Computed values

With GGA-PBEsol, we obtain for Al6Cu2Ni3Co (P4mm) an energy of formation of -0.5 eV per atom.
With GGA-PBEsol, we obtain for a (110)-oriented surface of Sc3Si (Pnma) (8.2 Å film) a density of states within about 0.2 eV of the Fermi level of 1.446 states/eV per atom.
Calculations on the Li(Cu) defect in Al2CuPt2FeTi2 (P-4m2) (1 in 4) with PBEsol+DMFT yield a largest lasting moment of a d shell in the paramagnet of 1.436 μB and a largest instantaneous moment of a d shell of 2.050 μB.
Calculations on the (10-10) surface of Zr3FeAl3Si2 (P-62m) (11.4 Å film) with r²SCAN+rVV10 yield a density of states within about 0.2 eV of the Fermi level of 0.374 states/eV per atom.
Calculations on a (101)-oriented surface of CoFe4Zr5 (P4/mmm) (9.2 Å film) with HSE (remark: doubtful: it includes the strain energy of another functional's geometry) yield a surface energy of 1.9 J/m².
Calculations on a (110)-oriented surface of AuRuTa (I4mm) (7.0 Å film) with PET-OMAD-S (machine-learned potential) yield a surface energy of 1.9 J/m².
Calculations on a neutral Sn-on-Mg antisite in MgSn5 (P-62m) (36-atom cell) with LDA (remark: doubtful) yield a density of states within about 0.4 eV of the Fermi level of 0.494 states/eV per atom.
Calculations on the (010) surface of Sr6S5Se (C2/m) (6.4 Å film) with r²SCAN+rVV10 yield an electron affinity of 2.2 eV.
Calculations on cubic magnesium peroxide with HSE06+BSE yield a binding energy of the lowest direct exciton of 3.404 eV, an energy of the lowest bright exciton of 5.699 eV and a refractive index at 589 nm with excitons of 1.729.
With EV93, we obtain for Pb4Rh4TiHf3Li4 (P-43m) an onset of strong absorption (10 per μm) of 1.552 eV, a reflectance at 589 nm of 57.10 %, a refractive index at 589 nm of 5.502, an extinction coefficient at 589 nm of 3.005, a refractive index at 193 nm of 1.020 and an extinction coefficient at 193 nm of 2.274.
With r²SCAN, we obtain for the Fe(Co) defect in Co4IrTi (F-43m) (1 in 16) (remark: doubtful) a density of states within about 0.4 eV of the Fermi level of 0.885 states/eV per atom, a spin polarisation near the Fermi level of -46.33 %, a net spin moment of the cell of 27.95 μB and a largest spin moment on one atom of 2.821 μB.
Calculations on the (110) surface of Nb4Mo3Cr (P4/mmm) (6.7 Å film) with MACE-MPA-0 (machine-learned potential) yield a surface energy of 2.4 J/m².
Calculations on Sn3HfO8 (P2) with OFR2 yield a hole mass (harmonic mean over directions) of 2.417 m_e.
With LDA, we obtain for Ag substituting for Cu (5-fold site) in CaCu2As2 (Cmme) (1 in 12) a density of states within about 0.4 eV of the Fermi level of 0.278 states/eV per atom.
With optB86b-vdW, we obtain for AlCuCr (P4/nmm) a density of states within about 0.4 eV of the Fermi level of 0.470 states/eV per atom.
Calculations on a (110)-oriented surface of SnHfS3Se (Imm2) (10.4 Å film) with GGA-PBEsol yield an electron affinity of 5.1 eV.
With GGA-PBEsol, we obtain for a neutral H vacancy (site 3 of 4) in H8CdCuO4Cl4 (P-1) (36-atom cell) a net spin moment of the cell of 1 μB and a largest spin moment on one atom of 0.569 μB.
With PET-OMAD-S+D3(BJ) (machine-learned potential), we obtain for In3GaTeSe2S (Pm) a volume of 27 Å³ per atom.
Calculations on rubidium copper trichloride (RbCuCl3) (I4/mmm) with MACE-MPA-0 (machine-learned potential) yield a volume of 26 Å³ per atom. When RbCuCl3 (Pbcn) is measured, the volume is 25.63 Å³/atom (diffraction).
With mBEEF, we obtain for a (10-10)-oriented surface of Fe3As (P63/mmc) (4.3 Å film) a density of states within about 0.2 eV of the Fermi level of 0.577 states/eV per atom, a spin polarisation near the Fermi level of -33.39 % and a largest spin moment on one atom of 2.711 μB.
With LDA, we obtain for GaFe3Si2 (P6/mmm) a volume of 13 Å³ per atom.
With rev-vdW-DF2, we obtain for the Al(Si) defect in Rh2SrSiGe (Cmme) (1 in 6) a density of states within about 0.4 eV of the Fermi level of 0.489 states/eV per atom.
With SevenNet-l3i5+D3(BJ) (machine-learned potential), we obtain for AlInBP3 (Imm2) (remark: doubtful: it relaxed to a cell whose proportions differ from the given one's by over 8%) an energy of formation of -0.2 eV per atom.
With r²SCAN, we obtain for Ba2CuO3 (Immm) an energy of formation of -2.2 eV per atom.
With r²SCAN+rVV10, we obtain for the Sn(Mn) (q = 0) defect in MnB2SnO6 (R-3) (40-atom cell) a net spin moment of the cell of 15 μB and a largest spin moment on one atom of 4.434 μB.
Calculations on a (010)-oriented surface of SnCdPbTe3 (Imm2) (9.4 Å film) with r²SCAN yield a mean distance to the nearest neighbour of 3.004 Å, a distance between the film's outermost nuclei of 6.585 Å and a shortest distance between two atoms of 2.907 Å.
Calculations on a (11-20) film of PdSe2 (about 8 Å thick, with Sn for the outermost Pd) with GGA-PBEsol (remark: doubtful) yield a work function of 4.3 eV.
With LDA, we obtain for a (010)-oriented surface of AlGa3N2As2 (Cm) (7.1 Å film) an electron affinity of 4.3 eV.
With r²SCAN, we obtain for a (001)-oriented surface of Au8V (I4/mmm) (8.0 Å film) (remark: not the ground state) a mean distance to the nearest neighbour of 2.844 Å, a distance between the film's outermost nuclei of 6.051 Å and a shortest distance between two atoms of 2.800 Å.
With HSE, we obtain for the Ge(Al) defect in AlNi3Co3Nb (Amm2) (1 in 4) (remark: doubtful: the cell isn't fully relaxed) a substitution energy of 0.8 eV.
Calculations on the Si(Ga) defect (site 1 of 3) in GaMn (R-3m) (1 in 13) with GGA-PBEsol yield a density of states within about 0.4 eV of the Fermi level of 0.919 states/eV per atom, a spin polarisation near the Fermi level of 10.74 % and a largest spin moment on one atom of 1.098 μB.
With GGA-PBEsol, we obtain for the In(Nb) defect in L10 IrNb (1 in 16) a substitution energy of 1.0 eV.